Computed values

Within TASK, rhombohedral GaIn3N4 (No. 166) (pressure: 5 GPa) is found to have a theoretical minimum direct energy gap of 1.549 eV.
Within r2SCAN, tetragonal Zr2Ba2N5 (No. 123) is found to have a density of states within about 0.2 eV of the Fermi energy of 0.621 states/eV per atom.
orthorhombic TiZr3Se8 (No. 65) was studied in PBEsol, where its atomic volume equals 24.9 Å³ per atom.
CuGaS2 (I-42d) (on the lattice of CuGaSe2) was studied in mBJ, where its theoretical minimum direct energy gap equals 0.710 eV. As measured, unstrained CuGaS2 (chalcopyrite, I-42d) has a band gap of 2.5 eV (298 K, direct).
tetragonal Sn2Co3 (No. 123) was studied in r2SCAN (remark: doubtful), where its magnetic moment equals 0.80 μB/atom.
orthorhombic Ru3Ni2 (No. 71) was studied in SevenNet-l3i5 (machine-learned potential), where its atomic volume equals 12.8 Å³ per atom.
trigonal PtNbHfS6 (No. 156) (-1% strain applied along the [11-20] axis) was studied in SCAN+rVV10, where its density of states within about 0.2 eV of the Fermi energy equals 0.259 states/eV per atom.
Within r2SCAN, orthorhombic AlMn2MoB4 (No. 47) is found to have a magnetic moment of 0.46 μB/atom.
Within r2SCAN, trigonal NiCs2TeO6 (No. 164) is found to have a theoretical minimum direct energy gap of 1.892 eV.
Within LAK, rhombohedral NiBaS2O8 (No. 148) is found to have a magnetic moment of 0.17 μB/atom.
cubic VKCl6 (No. 216) (ε = +2% along [111], all other strain components zero) was studied in RS-DDH, where its theoretical VBM–CBM gap equals 2.85 eV.
tetragonal PtVNb2 (No. 131) (spin-unpolarized) was studied in HSE06, where its theoretical VBM–CBM gap equals 0.00 eV.
C14H12N2S4 (P-1) (at 8 GPa) was studied in HISS, where its theoretical VBM–CBM gap equals 1.45 eV.
rhombohedral Zn4SnSSe4 (No. 160) was studied in LDA (remark: doubtful: it includes the strain energy of another functional's geometry), where its heat of formation equals -0.44 eV/atom.
Within EAM (force field), monoclinic Pd3Cu2AuPt2 (No. 12) (+3.6% strain applied along the [010] axis) is found to have an atomic volume of 14.3 Å³ per atom.
Within PBEsol+SOC, tetragonal U2N2Te (No. 139) (shear strain of +1.8% between the [100] and [001] directions) is found to have a density of states within about 0.2 eV of the Fermi energy of 1.556 states/eV per atom, a largest atomic spin magnetic moment of 1.573 Bohr magnetons and a max. abs. orbital moment on a single atom of 1.746 Bohr magnetons.
Within r2SCAN, orthorhombic Ir3SnO8 (No. 71) is found to have a calculated density of 10.35 g/cm^3, a ⟨d_NN⟩ of 1.979 Å, a cell parameter a of 6.365 Å, a lattice parameter b of 6.432 Å, a cell parameter along the c axis of 6.455 Å and a ⟨d⟩ from the Sn site to its 6 NNs of 2.046 Å.
Within PBEsol, tetragonal Ga4PdSc5 (No. 123) is found to have a frequency of the lowest Γ-point optical mode (negative values denote imaginary frequencies) of 67.11 cm-1.
tetragonal AlNaSe2 (No. 122) (-1.6% strain applied along the [110] axis) was studied in HSE06+BSE, where its 589 nm refractive index with excitonic contributions included equals 2.441.
triclinic C8H8OS2 (No. 2) ((001) in-plane biaxial strain of +1.5%) was studied in HISS, where its electron effective mass equals 4.05 m_e.
tetragonal Mo2Sr2NO5 (No. 123) was studied in MACE-MPA-0 (machine-learned potential), where its bulk modulus equals 147 GPa.
Within rVV10, C7H13Cl2N (P212121) (at 2 GPa) is found to have an atomic volume of 8.3 Å³ per atom. In experiments on C7H13Cl2N (P212121) at ambient pressure, the volume is 9.96 Å³/atom (293 K, diffraction).
monoclinic VNbCaO6 (No. 8) was studied in HSE06, where its theoretical minimum direct energy gap equals 4.085 eV and its median optical transition energy equals 8.129 eV.
tetragonal Ni6TiSi (No. 123) was studied in HSE06, where its density of states within about 0.2 eV of the Fermi energy equals 0.183 states/eV per atom, its VRH shear modulus G equals 107.7 GPa, its aggregate Young's modulus Y (VRH) equals 278.2 GPa, its elastic stiffness c11 equals 325.8 GPa, its elastic stiffness c12 equals 163.3 GPa and its elastic stiffness c13 equals 177.7 GPa.
Within r2SCAN+SOC, orthorhombic PdBaSb2 (No. 63) is found to have a theoretical VBM–CBM gap of 0.00 eV.
orthorhombic Zn2PN3 (No. 36) was studied in PBE0, where its theoretical VBM–CBM gap equals 4.92 eV. Experimentally, Zn2PN3 (Cmc21) has a band gap of 3.7 eV (powder, diffuse reflectance).
Sn2SiSSe5 (P3m1) was studied in LAK, where its theoretical VBM–CBM gap equals 0.71 eV.
Within PBEsol, tetragonal PtCdBa (No. 129) is found to have a heat of formation of -0.55 eV/atom.
Within HSE06, rhombohedral SnCdPb2Te4 (No. 160) (pressure: 1 GPa) is found to have a theoretical minimum direct energy gap of 0.917 eV.
tetragonal SnAu4 (No. 87) was studied in r2SCAN+SOC, where its theoretical VBM–CBM gap equals 0.00 eV.
Within DD-RSH-CAM, tetragonal MgRb2H4 (No. 139) is found to have a theoretical VBM–CBM gap of 5.79 eV.
orthorhombic GaCu6Sb (No. 25) (pressure: 5 GPa) was studied in PBEsol, where its density of states within about 0.2 eV of the Fermi energy equals 0.262 states/eV per atom.